{"compound": "Hf3VN4", "space_group": "Pmm2", "method": "DFT-PBEsol", "volume [Å³ per atom]": 10.7}
{"compound": "Sn3S5Te", "space_group": "Cm", "system": "same cell size and shape as W3S5Te", "method": "DFT (LDA)", "density of states within about 0.2 eV of the Fermi level [states/eV per atom]": 0.352}
{"compound": "Au2ZnGa2", "space_group": "P-3m1", "method": "DFT (LDA)", "remark": "doubtful: it includes the strain energy of another functional's geometry", "energy of formation [eV per atom]": -0.20}
{"compound": "Mg2GeO4", "space_group": "Imma", "system": "under uniaxial strain of +1% in the [001] direction", "method": "DFT-PBEsol", "remark": "without LO-TO splitting", "top optical phonon [cm⁻¹]": 770, "experimental value": "unstrained Mg2GeO4 (Fd-3m): highest zone-centre phonon = 777 cm⁻¹ (powder, Raman)"}
{"compound": "RuB", "space_group": "P63/mmc", "method": "hybrid DFT (HSE06)", "density of states within about 0.2 eV of the Fermi level [states/eV per atom]": 0.512, "mean Fermi velocity [10⁵ m/s]": 5.485}
{"compound": "zinc-blende AlAs", "space_group": "F-43m", "system": "+4.5% shear strain between [001] and [110]", "method": "GFN1-xTB (tight binding)", "energy relative to the unstrained cell [meV/atom]": 5.190, "shear stress [GPa]": 1.708}
{"compound": "YAl2S3", "space_group": "P-3m1", "method": "DFT (LDA)", "remark": "doubtful: it includes the strain energy of another functional's geometry", "energy of formation [eV per atom]": -1.17}
{"compound": "ordered Sr0.8Ba0.2S", "space_group": "I4/mmm", "method": "DFT-PBEsol", "energy of formation [eV per atom]": -2.18}
{"compound": "WMoSi2", "space_group": "P21/m", "method": "PET-OMat-S (machine-learned potential)", "remark": "without LO-TO splitting", "top optical phonon [cm⁻¹]": 457}
{"compound": "FeCuS", "space_group": "P4/nmm", "method": "WC", "density of states within about 0.2 eV of the Fermi level [states/eV per atom]": 0.413}
{"compound": "ScTiSnN", "space_group": "P63mc", "method": "mBEEF", "remark": "doubtful: it includes the strain energy of another functional's geometry", "energy of formation [eV per atom]": -1.22}
{"compound": "LiTaOsSi", "space_group": "F-43m", "method": "WC", "mean electron mass [electron masses]": 0.33}
{"compound": "Co2PtNi", "space_group": "I4/mmm", "method": "EAM (force field)", "shear modulus (Hill average) [GPa]": 57.86, "Young's modulus (Hill average) [GPa]": 158.0, "elastic constant C11 [GPa]": 232.3, "elastic constant C12 [GPa]": 174.4, "elastic constant C13 [GPa]": 177.4, "elastic constant C33 [GPa]": 241.9}
{"compound": "Sr2OIBr", "space_group": "Ima2", "method": "r2SCAN+D3(BJ)", "mean electronic relative permittivity": 3.385, "long-wavelength refractive index (mean over directions)": 1.840}
{"compound": "Cu3Sn", "space_group": "I4/mmm", "system": "same cell size and shape as Cu3Ge", "method": "DFT (r2SCAN)", "remark": "doubtful: two programs disagree under PBEsol", "resistivity times mean free path, ρλ (along c) [10⁻¹⁶ Ω m²]": 9.103}
{"compound": "TiO2", "space_group": "C2/m", "system": "on the lattice of ZrO2", "method": "DD-r2SCANH", "calculated band gap [eV]": 3.75, "experimental value": "unstrained TiO2 (anatase, I41/amd): band gap = 3.2 eV"}
{"compound": "Ag2Al2STeSe2", "space_group": "C2", "system": "+0.5% biaxial strain parallel to (001)", "method": "DFT (r2SCAN)", "static permittivity": 8.8}
{"compound": "Ta2AgPt5", "space_group": "P4/mmm", "method": "r2SCAN+rVV10+SOC", "remark": "doubtful: it includes the strain energy of another functional's geometry", "energy of formation [eV per atom]": -0.59}
{"compound": "Cu2HgPbTe4", "space_group": "I-42m", "method": "DFT-PBEsol", "remark": "without LO-TO splitting", "top optical phonon [cm⁻¹]": 178}
{"compound": "CoFe4", "space_group": "C2/m", "method": "AM05", "remark": "doubtful", "density of states within about 0.4 eV of the Fermi level [states/eV per atom]": 1.558, "spin polarisation near the Fermi level [%]": 1.18, "largest spin moment on one atom [μB]": 1.340}
{"compound": "Sn3Si5GeC3", "space_group": "Cm", "system": "-1.5% biaxial strain parallel to (001)", "method": "DFT (r2SCAN)", "lowest optical phonon at the zone centre (negative if imaginary) [cm⁻¹]": 102.8}
{"compound": "HfAgInSn", "space_group": "Pmmm", "method": "r2SCAN+SOC", "volume [Å³ per atom]": 20.7}
{"compound": "MgPb3Ga4O10", "space_group": "P1", "method": "DFT (r2SCAN)", "lowest optical phonon at the zone centre (negative if imaginary) [cm⁻¹]": 47.30, "mean electronic relative permittivity": 4.245, "long-wavelength refractive index (mean over directions)": 2.061}
{"compound": "Cu2ZnI4", "space_group": "P-42m", "method": "DFT (r2SCAN)", "hole mass (harmonic mean over directions) [m_e]": 0.690}